First-principles data

According to MS0, SnS in Pnma (-1.2% uniaxial strain along [001]) has a V/N of 25 Å³/atom. Measurements on unstrained SnS (Pnma) find a volume of 24.19 Å³/atom (diffraction).